| formula | symmetry | case | theory | remark | volume [Å³/atom] | lab value |
|---|---|---|---|---|---|---|
| Ca2Al4SnGe | Cmmm | - | r²SCAN | - | 20.9 | - |
| GaAlO3 | R3c | - | PBEsol | - | 9.1 | - |
| SnCdTe2 | P63mc | - | r2SCAN+rVV10 | - | 36.5 | - |
| Sr2Pt4SnGeSi2 | P21/m | (2,2) superlattice | r²SCAN | - | 19.8 | - |
| AlB2-type lutetium diboride | - | - | r²SCAN | - | 11.1 | volume = 11.26 Å³/atom (diffraction) |
| MgIr2CoC | P4/mmm | - | r²SCAN | doubtful | 12.8 | - |
| IrPb2 | Fm-3m | - | mBEEF | - | 23.6 | - |
| NbSiC2 | Pmc21 | - | PET-MAD-S 1.6 (machine-learned potential) | - | 11.8 | - |
| L10 VPt | - | - | LAK | - | 14.4 | volume = 14.08 Å³/atom (diffraction) |
| NbPd3 | Pmmn | - | PBEsol | - | 15.0 | NbPd3 (I4/mmm): volume = 14.90 Å³/atom (diffraction) |
| BaSrAu2Si2 | P-6m2 | (3,3) superlattice | PBEsol | - | 25.0 | - |
| FeNi2W | P4/mmm | - | GAM | - | 11.7 | - |
| Ag4PtAu | P-3m1 | 3 + 3 superlattice | PBEsol | - | 16.3 | - |
| B2AsP | P-4m2 | (4,4) superlattice | HSE06 | - | 12.5 | - |
| AgGa3AsPSe2 | Pmm2 | (1,1) superlattice | HSE06 | - | 23.3 | - |
| LaCo2BC | I4mm | - | r²SCAN | - | 12.6 | - |